Crystal; Space group; System; lab value; Functional; Volume per atom [Å^3/atom]
Sr2NiIrO6; I4/m; -; -; r2SCAN; 12.1
Cu4Mo5O17; No. 2; -; volume 12.15 Å³/atom (diffraction); r2SCAN+U; 12.2
ZnTi5N6; No. 12; -; -; r2SCAN; 9.5
Ba2RhGe; R3m; -; -; r2SCAN; 37.8
SrGd2O4; No. 62; -; volume 15.12 Å³/atom (diffraction); r2SCAN; 15.1
Mg2CdTeSe2; Cmc21; -; -; HSEsol; 28.6
Na3MoO4; No. 31; -; -; r2SCAN+U; 15.5
SrCd2P2; P-3m1; -; -; r2SCAN; 24.0
B2 CoAl; Pm-3m; -; -; r2SCAN; 11.4
MgMnF5; No. 2; -; -; r2SCAN+U; 12.4
BaMg2P2; No. 164; -; -; r2SCAN+rVV10; 24.9
CaCo2O4; No. 88; -; -; r2SCAN+U; 11.1
NaBH4; P42/nmc; -; -; r2SCAN+rVV10; 8.7
PdAg4Au4; No. 139; -; -; r2SCAN; 17.1
ScHf; No. 187; -; -; r2SCAN; 23.2
Y3Co; Pnma; no spin; -; r2SCAN; 26.0